DFT results

[DFT (PBEsol)] ordered Na0.5Li0.5MnO2 in P2: formation energy = -1.82 eV/atom
[DFT (PBEsol)] AlGaInN3 in P3m1: shear modulus (Hill average) = 82.20 GPa, Young's modulus (Hill average) = 212.1 GPa, elastic constant C11 = 295.8 GPa, elastic constant C12 = 104.7 GPa, elastic constant C13 = 88.90 GPa
[DFT (PBE)] PbSSnTe in R3m, +1.2% equibiaxial strain in (11-20): lattice constant a = 4.410 Å, lattice constant c = 21.83 Å, density = 6.649 g/cm³, mean distance to the nearest neighbour = 2.973 Å, shortest distance from S to its first shell of neighbours = 2.899 Å, longest distance from S to its first shell of neighbours = 3.193 Å
[WC] Rb2K3Cl5 in C2/m, +2.4% biaxial strain in the (010) plane: calculated band gap = 5.01 eV
[AM05] α-silicon nitride, +1.5% equibiaxial strain in (0001): calculated band gap = 4.20 eV; vs lab value: unstrained Si3N4 (P31c): optical gap = 5.6 eV (powder, diffuse reflectance edge)
[MACE-MPA-0 (machine-learned potential)] ordered Sn0.5Ge1.5SiN4 in Pm: elastic Debye temperature = 513.5 K
[rev-vdW-DF2] monoclinic zirconia in P2_1/c, +0.8% equibiaxial strain in (010) (remark: doubtful): mean electron effective mass = 1.74 m_e
[DFT (PBE)] ordered TiGa0.5Al0.5 in P4/mmm, +1.5% equibiaxial strain in (001): strain normal to the (001) plane = -1.519 %
[AM05] D022 niobium trialuminide (remark: without LO-TO splitting): highest zone-center phonon frequency = 374 cm-1
[rigid-ion Morse (force field)] ordered Mg0.5Zn0.5O in R3m, +3% equibiaxial strain in (0001): volume = 12.3 Å³/atom
[MACE-MPA-0 (machine-learned potential)] AlInSe3 in C2/m: volume = 25.2 Å³/atom
[PET-OMat-S (machine-learned potential)] Pb2Si3 in C2/m (remark: without LO-TO splitting): highest zone-center phonon frequency = 446 cm-1
[SevenNet-l3i5+D3(BJ) (machine-learned potential)] ordered Ge2.5Si0.5N4 in I-4: volume = 11.1 Å³/atom
[TPSS] NaSb2 in C2/m (remark: doubtful: it includes the strain energy of another functional's geometry): formation energy = -0.20 eV/atom
[BLYP] CN3Ti4 in Pm-3m, under an applied pressure of 5 GPa: volume = 9.9 Å³/atom
[rev-vdW-DF2] AlB5N6 in Amm2, under an applied pressure of 3 GPa: mean electron effective mass = 0.52 m_e
[PBE+D3(BJ)] ordered ZrS1.8Se0.2 in P3m1: volume = 22.0 Å³/atom
[DFT (PBEsol)] CuAl2-type chromium diantimonide in I4/mcm, (100)-layered antiferromagnetic order: net magnetic moment = 0.00 μB/atom; vs lab value: CrSb2 (I4/mcm): saturation moment per atom = 0.4 μB (saturation moment)
[PBE+SOC] GaN2Y in P3m1: calculated smallest direct gap = 1.035 eV
[DFT-LDA] CoGePtSi in Pmn2_1: formation energy = -0.55 eV/atom
[DFT (PBE)] ordered SnS0.5Se1.5, ultrathin sheet: mean distance to the nearest neighbour = 2.679 Å, height between the outermost atoms = 3.225 Å, lattice constant a = 3.829 Å, lattice constant b = 6.623 Å, mean distance from the Sn site to its 6 nearest neighbours = 2.709 Å
[DFT (PBE)] F4Mn3O2 in Pmn2_1: formation energy = -2.12 eV/atom
[r2SCAN+D3(BJ)] alpha-tin monoxide, ε_biax = +2.4% in the (001) plane, all other strains zero (remark: without LO-TO splitting): highest zone-center phonon frequency = 433 cm-1
[vdW-DF-cx] InF, sheet: electron affinity = 2.62 eV
[TPSS] Mo2NbSe8W in P-6m2, uniaxially strained by +1.5% along [1-100]: density of states within about 0.4 eV of the Fermi level = 0.228 states/eV per atom
[DFT-LDA] B2N3Sc in Amm2 (remark: doubtful: the gap is so narrow that the bands may be inverted): hole mass (harmonic mean over directions) = 0.867 m_e
[GFN1-xTB (tight binding)] NbS4W in Cm, uniaxially strained by -4.5% along [010]: volume = 15.8 Å³/atom
[HSEsol] AuCs6CuO2 in P-6m2: calculated smallest direct gap = 2.434 eV
[DFT (PBE)] ordered Si0.125Ge0.875 in Pmm2, [100], [010] shear strain component = +1.5%: lowest optical phonon at the zone centre (negative if imaginary) = 72.45 cm⁻¹
[DFT-LDA] MgS (magnesium sulfide) in P6_3mc: mean electron effective mass = 0.25 m_e
[DFT (PBE)] MgSeSnTe in P4/mmm, uniaxially strained by +1.5% along [110]: lattice constant a = 4.251 Å, lattice constant c = 6.097 Å, density = 5.269 g/cm³, mean distance to the nearest neighbour = 2.979 Å, shortest distance from Mg to its first shell of neighbours = 2.979 Å, longest distance from Mg to its first shell of neighbours = 3.048 Å
[revPBE+D3(BJ)] Rb2Te in P63/mmc, at 1.5 GPa: volume = 38.1 Å³/atom